GGA-PBE predicts that Rb3Bi (0001) in P6_3/mmc, #194 (17.4 Å film) has a surface energy of 0.15 J/m².
GGA-PBE predicts that neutral Mn on the Zn site (MnZn) in MnZnTe2 in P-4m2, #115 (32-atom cell) has a net spin moment of the cell of 5 μB and a largest spin moment on one atom of 4.687 μB.
PBE+D3(BJ) predicts that a sheet of TiS2 in P-3m1 (5 layers) has a cleavage energy of 0.57 J/m².
GGA-PBEsol gives face-centered cubic copper (001) (5.5 Å film) a density of states within about 0.2 eV of the Fermi level of 0.331 states/eV per atom.
GGA-PBEsol predicts that zinc blende Si0.5Ge0.5 in F-43m, #216 has a density of 3.897 g/cm³, a mean distance to the nearest neighbour of 2.407 Å, a mean distance from Si to its 4 nearest neighbours of 2.407 Å and a mean distance from Ge to its 4 nearest neighbours of 2.407 Å.
rev-vdW-DF2 predicts that PbSnO2 in P21/m has a lattice constant a of 4.976 Å, a lattice constant b of 3.969 Å, a lattice constant c of 7.797 Å, a density of 7.720 g/cm³, a mean distance to the nearest neighbour of 2.229 Å and a β of the conventional cell of 91.16 °.
GGA-PBE predicts that YGaAl2O6 in R32, #155 has a volume of 10.6 Å³ per atom.
GGA-PBEsol gives SnSTe (001) in F-43m, #216 (5.6 Å film) a computed band gap of 0.00 eV.
PET-OMat-S (machine-learned potential) gives Mg3Zn2CdTe6 in P31m a shear modulus (Hill average) of 14.77 GPa, a Young's modulus (Hill average) of 38.99 GPa, a highest zone-centre vibration of the computed cell of 248.3 cm⁻¹, an energy of mixing from MgZnTe2 and MgCdTe2 in the P3m1 structure of -3.161 meV/atom, a Poisson's ratio (Hill average) of 0.320 and a longitudinal speed of sound in a polycrystal of 3.515 km/s.
r²SCAN+D3(BJ) predicts that ordered Bi2Te1.5Se1.5 in R-3m, #166 has a volume of 31.9 Å³ per atom.
In experiments on NaYS2 (R-3m), the band gap is 4.01 eV (doped, band edge in photoluminescence excitation). r²SCAN predicts that the (11-20) surface of NaYS2 (sodium yttrium sulfide) in R-3m, #166 (6.0 Å film) has a computed band gap of 2.04 eV.
AM05 predicts that the (010) surface of AlTaO4 (aluminum tantalate) in Pbcn, #60 (5.6 Å film) (remark: doubtful: it includes the strain energy of another functional's geometry) has a surface energy of 0.99 J/m².
r²SCAN predicts that Co2NiSi6 (10-10) in P-3m1, #164 (6.6 Å film) has a work function of 4.93 eV.
MS2 predicts that the (11-20) surface of Cd5S3Se2 in R3m (8.5 Å film) (remark: doubtful: it includes the strain energy of another functional's geometry) has a surface energy of 0.36 J/m².
GGA-PBE gives the (11-20) surface of Ga4AlSb5 in R3m (8.8 Å film) an ionization energy of 4.59 eV.
r²SCAN predicts that a freestanding sheet of BiSbSeTe2 in R3m, #160 (3 layers) (remark: doubtful) has an ionization energy of 5.02 eV.
GGA-PBE gives alpha-zirconium monosilicide (100) (7.0 Å film) a work function of 2.73 eV.
GGA-PBEsol predicts that δ-titanium hydride (110) in Fm-3m, #225 (7.7 Å film) has a work function of 3.23 eV.
GGA-PBEsol predicts that B substituting for C (site 2 of 3) in Ti8C5 in R-3m (1 in 10) has a density of states within about 0.4 eV of the Fermi level of 0.543 states/eV per atom.
revPBE predicts that the (10-10) surface of AlCu in R-3m (4.8 Å film) (remark: doubtful: it includes the strain energy of another functional's geometry) has a surface energy of 1.16 J/m².
WC predicts that In2GaP3 (100) in I-4m2, #119 (8.1 Å film) has an ionization energy of 5.07 eV.
GGA-PBEsol gives ordered PbS0.5Se0.5 (11-20) in R-3m, #166 (8.6 Å film) an ionization energy of 4.59 eV.
GGA-PBEsol gives Mn2RuGe (100) in Ama2, #40 (4.1 Å film) a work function of 4.70 eV.
revPBE+D3(BJ) predicts that a freestanding sheet of BiSbTe3 has an ionization energy of 5.02 eV.
GGA-PBE gives MnBiSe2I in C2/m, #12 a magnetic moment of 1.00 μB per atom.
GGA-PBE predicts that a neutral Si monovacancy (VSi) (site 5 of 5) in ordered Si2.5Ge0.5N4 in Pm, #6 (28-atom cell) (remark: doubtful) has a largest spin moment on one atom of 0.644 μB.
Experiment gives La2O3 (P-3m1) a = 3.93, c = 6.12 Å (powder X-ray diffraction). GGA-PBE gives hexagonal lanthanum oxide a lattice constant a of 3.938 Å and a lattice constant c of 6.182 Å.
PBE+U predicts that the (001) surface of rutile VO2 in P42/mnm (7.1 Å film) (remark: doubtful) has an ionization energy of 5.68 eV.
PBE+D3(BJ) predicts that a freestanding sheet of BiSbN2F2 in C2/c, #15 (1 layer) has a cleavage energy of 0.48 J/m².
optB88-vdW predicts that scheelite-type zirconium germanate (001) (10.5 Å film) has an ionization energy of 7.63 eV.
PET-MAD-S 1.6 (machine-learned potential) predicts that ferroelectric lithium niobate (11-20) (7.7 Å film) has a surface energy of 1.30 J/m².
MACE-MPA-0+D3(BJ) (machine-learned potential) gives InGa2Al3As4P2 in P1, #1 a shear modulus (Hill average) of 36.80 GPa, a Young's modulus (Hill average) of 96.22 GPa, a highest zone-centre vibration of the computed cell of 410.7 cm⁻¹, an energy of mixing from InGa2Al3P6 and InGa2Al3As6 in the Cm structure of -4.781 meV/atom, a Poisson's ratio (Hill average) of 0.307 and a Vickers hardness (empirical estimate) of 5.557 GPa.